Simulation summary

With HSEsol, we obtain for ordered In0.75Ga0.25N(010) (Cm) (3.4 Å film) a theoretical direct gap E_g,dir of 2.368 eV.
Calculations on an isolated sheet of O1 Sn1 (Pmn21) (2 layers) with rVV10 yield a theoretical direct gap E_g,dir of 2.417 eV. When bulk O1 Sn1 (P4/nmm) is measured, the smallest direct gap is 2.5 eV.
With PBEsol, we obtain for wurtzite CdS(11-20) (8.4 Å film) a theoretical direct gap E_g,dir of 1.969 eV. Experimentally, bulk CdS (P63mc) has a band gap of 2.5 eV.
With PBEsol, we obtain for ordered CdSe0.5Te0.5(11-20) (P3m1) (4.5 Å film) a theoretical direct gap E_g,dir of 2.150 eV.
Calculations on Mg1 S2 Se1 Zn2 (P3m1) with PBEsol yield a theoretical direct gap E_g,dir of 1.547 eV.
With HSE06@PBE, we obtain for the (110) surface of MgO (Fm-3m) (6.0 Å film) a theoretical direct gap E_g,dir of 3.604 eV. When bulk MgO (rock salt, Fm-3m) is measured, the band gap is 7.7 eV.
With HSE06@PBE, we obtain for a sheet of ZrSSe (P3m1) (2 layers) (remark: doubtful: differences from other cells or methods may come from unequal k-meshes, smearings or other settings) a theoretical direct gap E_g,dir of 2.243 eV.
Calculations on Pt1 S4 Sn1 (P2/m) with HSE06 yield a theoretical direct gap E_g,dir of 1.731 eV.
With PBE0@PBE, we obtain for the (110) surface of zinc-blende ZnS (F-43m) (3.8 Å film) a theoretical direct gap E_g,dir of 4.756 eV. As measured, bulk ZnS (sphalerite, F-43m) has a band gap of 3.54 eV (298 K).
Calculations on In1 S1 (P63/mmc) with PBE0@PBE (remark: doubtful: the k-mesh, or the interpolation on it, may be too coarse) yield a theoretical direct gap E_g,dir of 2.242 eV. Experiment gives In1 S1 (orthorhombic, Pnnm) a smallest direct gap of 2.58 eV (single crystal, 10 K, optical absorption).
Calculations on an isolated sheet of CdI2-type HfS2 (3 layers) with HSE06 yield a theoretical direct gap E_g,dir of 2.810 eV.
Calculations on Cs2 F6 Si1(110) (Fm-3m) (12.5 Å film) with PBE yield a theoretical direct gap E_g,dir of 6.400 eV.